1. In2Se (P-3m1, No. 164), (01-12)-oriented surface: r²SCAN+rVV10 E_vac − EF 3.83 eV
2. delafossite CuFeO2, temperature: 150: Boltzmann equation in r²SCAN+U (remark: without scattering by spins) orientation-averaged phonon thermal conductivity at T = 150 K from r²SCAN+U Boltzmann transport calculations 62.41 W m⁻¹ K⁻¹, lattice thermal conductivity along the least conductive direction at 150 K (BTE, r2SCAN+U) 46.27 W m⁻¹ K⁻¹, ratio of maximum to minimum directional lattice thermal conductivity at 150 K from the Boltzmann transport equation with r2SCAN+U 2.05
3. CsLa2Ti2NbO10 (P4mm, No. 99), (103)-oriented surface: r²SCAN surface energy per unit area 1.02 J m-2
4. Cu3In2GaSe6 (C2, No. 5): r²SCAN shear modulus G 26 GPa, modulus of elasticity 68 GPa
5. ordered TiGe1.5Si0.5 (Pmma, No. 51): r²SCAN calculated E_gap 0.00 eV
6. chalcopyrite CuGaTe2: HSE phonon thermal conductivity along a at 300 K from the BTE with HSE06 force constants 9.77 W m⁻¹ K⁻¹, κph,b (300 K, HSE06 BTE) 9.77 W m⁻¹ K⁻¹, component of the lattice thermal conductivity tensor along c at 300 K (DFT-HSE06, BTE) 10.29 W m⁻¹ K⁻¹, Λ at κ_cum/κL = 0.5 (HSE06 phonon BTE, 300 K) 161.0 nm, mean phonon thermal conductivity κph at 300 K for isotopically pure material (Boltzmann transport, HSE06) 10.12 W m⁻¹ K⁻¹, HSE06-BTE ratio of four-phonon to total scattering for heat-conducting modes at T = 300 K 15.0 %; vs experiment: thermal conductivity = 5.5 W/(m K) (polycrystal, 97% dense, 300 K, absolute steady-state method), thermal conductivity = 6.7 W/(m K) (300 K, less the electrons' part, lattice part)
7. rhombohedral Y2Co17, (11-23)-oriented surface: r²SCAN surface energy per unit area 2.16 J m-2
8. BiIrO4 (C2/c, No. 15): r²SCAN formation energy per atom -1.03 eV atom⁻¹
9. PdAu7 (Fm-3m, No. 225): r²SCAN average volume per atom 17.2 Å³ per atom
10. zinc-blende Ge0.5Si0.5 (F-43m, No. 216), (100)-oriented surface: r²SCAN+rVV10 (remark: may be polar) surface energy per unit area 1.47 J m-2
11. Ba2S (P4/nmm, No. 129): r²SCAN largest local moment 0.05 μ_B, magnetization 0.00 T, magnitude of the spin polarization at the Fermi level 0.00 %
12. La4Bi3Se (P2/c, No. 13): Meep, on r²SCAN+rVV10 extinction ratio of the wire-grid polariser at a wavelength of 193 nm 18.1 dB, wire grid polarizer transmission (193 nm) 31 %
13. Ba6CeO8 (Fm-3m, No. 225), (210)-oriented surface: r²SCAN surface energy per unit area 0.67 J m-2
14. Mg2ZnTe3 (Cc): r²SCAN's bands fitted to HSE06's (with spin-orbit coupling) electronic band gap used (HSE06 hybrid functional, spin-orbit effects included) 2.65 eV
15. KGaTe2 (I4/mcm, No. 140): r²SCAN B0 21 GPa
16. AgCrO4 (P-1, No. 2), temperature: 300: Boltzmann equation in the hybrid HSE06 (remark: without scattering by spins) direction-averaged lattice thermal conductivity κ_lat at 300 K from the HSE06 phonon BTE 1.23 W m⁻¹ K⁻¹, smallest principal value of the HSE06 BTE lattice thermal conductivity tensor at 300 K 0.39 W m⁻¹ K⁻¹, HSE06 Boltzmann-transport lattice thermal conductivity anisotropy (highest/lowest direction) at 300 K 4.69